DFT results

[PET-OMat-S (machine-learned potential)] Cr1 Cs2 F6 Rb1 (Fm-3m): Poisson's ratio (Voigt–Reuss–Hill average) = 0.306, polycrystalline P-wave velocity = 3.452 km s⁻¹, v_t (polycrystal) = 1.826 km s⁻¹, Debye temperature from elastic constants = 222.2 K
[SevenNet-0 (machine-learned potential)] Mo3 Sb1 (Pm-3n): Poisson's ratio (Voigt–Reuss–Hill average) = 0.369, polycrystalline P-wave velocity = 5.281 km s⁻¹, v_t (polycrystal) = 2.409 km s⁻¹, Debye temperature from elastic constants = 316.1 K
[DFT (r2SCAN)] Au3TaS4 (P-43m): Poisson's ratio (Voigt–Reuss–Hill average) = 0.286, polycrystalline P-wave velocity = 2.939 km s⁻¹, v_t (polycrystal) = 1.609 km s⁻¹, Debye temperature from elastic constants = 180.1 K
[DFT (PBEsol)] TiMnIrSn (F-43m): Poisson's ratio (Voigt–Reuss–Hill average) = 0.298, polycrystalline P-wave velocity = 5.517 km s⁻¹, v_t (polycrystal) = 2.959 km s⁻¹, Debye temperature from elastic constants = 402.4 K
[DFT (PBEsol)] Si1 Zn2 (Fm-3m): Poisson's ratio (Voigt–Reuss–Hill average) = 0.329, polycrystalline P-wave velocity = 4.853 km s⁻¹, v_t (polycrystal) = 2.448 km s⁻¹, Debye temperature from elastic constants = 321.7 K
[DFT (PBEsol)] Cu4 Mn1 Zr1 (F-43m): Poisson's ratio (Voigt–Reuss–Hill average) = 0.311, polycrystalline P-wave velocity = 5.270 km s⁻¹, v_t (polycrystal) = 2.758 km s⁻¹, Debye temperature from elastic constants = 387.0 K
[vdW-DF-cx] rock-salt MgSe (Fm-3m): Poisson's ratio (Voigt–Reuss–Hill average) = 0.208, polycrystalline P-wave velocity = 5.427 km s⁻¹, v_t (polycrystal) = 3.294 km s⁻¹, Debye temperature from elastic constants = 393.1 K
[DFT (r2SCAN)] Cu3NiTe4 (P-43m): Poisson's ratio (Voigt–Reuss–Hill average) = 0.327, polycrystalline P-wave velocity = 2.646 km s⁻¹, v_t (polycrystal) = 1.341 km s⁻¹, Debye temperature from elastic constants = 155.2 K
[DFT (PBEsol)] Mo (Im-3m): Poisson's ratio (Voigt–Reuss–Hill average) = 0.308, polycrystalline P-wave velocity = 6.540 km s⁻¹, v_t (polycrystal) = 3.447 km s⁻¹, Debye temperature from elastic constants = 461.9 K; vs measured: Poisson's ratio 0.293 (bcc), longitudinal speed of sound 6.25 km/s (polycrystal, 295 K), transverse speed of sound 3.35 km/s (polycrystal, 295 K), Debye temperature 450 K (low-temperature value)
[DFT (PBEsol)] Ba1 Ga1 Pt1 (P213): Poisson's ratio (Voigt–Reuss–Hill average) = 0.405, polycrystalline P-wave velocity = 2.948 km s⁻¹, v_t (polycrystal) = 1.177 km s⁻¹, Debye temperature from elastic constants = 133.5 K
[EAM (force field)] TiNi5 (F-43m): Poisson's ratio (Voigt–Reuss–Hill average) = 0.302, polycrystalline P-wave velocity = 5.268 km s⁻¹, v_t (polycrystal) = 2.805 km s⁻¹, Debye temperature from elastic constants = 405.4 K
[DFT (r2SCAN)] Gd3 O12 Sc4 Y1 (Pm): Poisson's ratio (Voigt–Reuss–Hill average) = 0.286, polycrystalline P-wave velocity = 6.896 km s⁻¹, v_t (polycrystal) = 3.777 km s⁻¹, Debye temperature from elastic constants = 541.0 K
[DFT (PBEsol)] Al1 Co4 Ni1 Pt4 (Cmmm): Poisson's ratio (Voigt–Reuss–Hill average) = 0.289, polycrystalline P-wave velocity = 5.153 km s⁻¹, v_t (polycrystal) = 2.808 km s⁻¹, Debye temperature from elastic constants = 399.9 K
[DFT (r2SCAN)] Ag2 Al1 Ga1 S4 (I-4) (remark: doubtful): Poisson's ratio (Voigt–Reuss–Hill average) = 0.366, v_t (polycrystal) = 2.189 km s⁻¹, Debye temperature from elastic constants = 264.9 K
[DFT (PBEsol)] F6 K2 Na1 Zn1 (Fm-3m): Poisson's ratio (Voigt–Reuss–Hill average) = 0.309, polycrystalline P-wave velocity = 4.658 km s⁻¹, v_t (polycrystal) = 2.450 km s⁻¹, Debye temperature from elastic constants = 336.4 K
[MACE-MPA-0+D3(BJ) (machine-learned potential)] Bi3 Li1 O12 Sr4 (Im-3m): Poisson's ratio (Voigt–Reuss–Hill average) = 0.266, polycrystalline P-wave velocity = 4.961 km s⁻¹, v_t (polycrystal) = 2.802 km s⁻¹, Debye temperature from elastic constants = 378.9 K
[DFT (r2SCAN)] Hf1 N1 Zr3 (Pm-3m): Poisson's ratio (Voigt–Reuss–Hill average) = 0.269, polycrystalline P-wave velocity = 5.478 km s⁻¹, v_t (polycrystal) = 3.080 km s⁻¹, Debye temperature from elastic constants = 383.5 K
[DFT (PBEsol)] Cr1 Ru4 V3 (Im-3m): Poisson's ratio (Voigt–Reuss–Hill average) = 0.331, polycrystalline P-wave velocity = 6.455 km s⁻¹, v_t (polycrystal) = 3.248 km s⁻¹, Debye temperature from elastic constants = 460.2 K
[DFT (PBEsol)] Ba2LuWO6 (Fm-3m): Poisson's ratio (Voigt–Reuss–Hill average) = 0.271, polycrystalline P-wave velocity = 5.675 km s⁻¹, v_t (polycrystal) = 3.181 km s⁻¹, Debye temperature from elastic constants = 435.4 K
[MACE-MPA-0 (machine-learned potential)] BaGa2O4 (Fd-3m): Poisson's ratio (Voigt–Reuss–Hill average) = 0.403
[MACE-MPA-0 (machine-learned potential)] Ba1 O4 Pd3 (Pm-3n): Poisson's ratio (Voigt–Reuss–Hill average) = 0.298, polycrystalline P-wave velocity = 5.364 km s⁻¹, v_t (polycrystal) = 2.875 km s⁻¹, Debye temperature from elastic constants = 400.1 K
[DFT (PBEsol)] Am2 As1 P1 (P4/mmm): Poisson's ratio (Voigt–Reuss–Hill average) = 0.247, polycrystalline P-wave velocity = 3.692 km s⁻¹, v_t (polycrystal) = 2.139 km s⁻¹, Debye temperature from elastic constants = 246.9 K
[DFT (PBEsol)] Fe1 Ru1 Sc1 Ta1 (F-43m): Poisson's ratio (Voigt–Reuss–Hill average) = 0.298, polycrystalline P-wave velocity = 5.608 km s⁻¹, v_t (polycrystal) = 3.007 km s⁻¹, Debye temperature from elastic constants = 407.0 K
[MACE-MPA-0 (machine-learned potential)] Co1 Mn3 Se4 (P-43m) (remark: not the ground state): Poisson's ratio (Voigt–Reuss–Hill average) = 0.287, polycrystalline P-wave velocity = 2.211 km s⁻¹, v_t (polycrystal) = 1.209 km s⁻¹, Debye temperature from elastic constants = 137.9 K
[HSE06+D3] Br1 H4 Sb1 (P4/nmm): Poisson's ratio (Voigt–Reuss–Hill average) = 0.281
[DFT (r2SCAN)] rock-salt SrS (Fm-3m): Poisson's ratio (Voigt–Reuss–Hill average) = 0.226, polycrystalline P-wave velocity = 5.249 km s⁻¹, v_t (polycrystal) = 3.123 km s⁻¹, Debye temperature from elastic constants = 340.7 K
[SOGGA] VCrIrSi (F-43m): Poisson's ratio (Voigt–Reuss–Hill average) = 0.345
[DFT (PBEsol)] Ca1 Sn1 Sr1 (F-43m): Poisson's ratio (Voigt–Reuss–Hill average) = 0.250, polycrystalline P-wave velocity = 3.853 km s⁻¹, v_t (polycrystal) = 2.224 km s⁻¹, Debye temperature from elastic constants = 218.4 K
[DFT (PBEsol)] NaPbIrH6 (F-43m): Poisson's ratio (Voigt–Reuss–Hill average) = 0.336, polycrystalline P-wave velocity = 3.028 km s⁻¹, v_t (polycrystal) = 1.505 km s⁻¹, Debye temperature from elastic constants = 225.2 K
[MACE-MPA-0+D3(BJ) (machine-learned potential)] KAg3ZrS4 (P-43m): Poisson's ratio (Voigt–Reuss–Hill average) = 0.439, polycrystalline P-wave velocity = 3.305 km s⁻¹, v_t (polycrystal) = 1.094 km s⁻¹, Debye temperature from elastic constants = 124.2 K
[DFT (r2SCAN)] Sc3 Sn1 (Pm-3m): Poisson's ratio (Voigt–Reuss–Hill average) = 0.308, polycrystalline P-wave velocity = 4.830 km s⁻¹, v_t (polycrystal) = 2.546 km s⁻¹, Debye temperature from elastic constants = 298.0 K
[DFT (PBEsol)] Mn3SnC (Cmcm): Poisson's ratio (Voigt–Reuss–Hill average) = 0.325, polycrystalline P-wave velocity = 5.566 km s⁻¹, v_t (polycrystal) = 2.835 km s⁻¹, Debye temperature from elastic constants = 410.3 K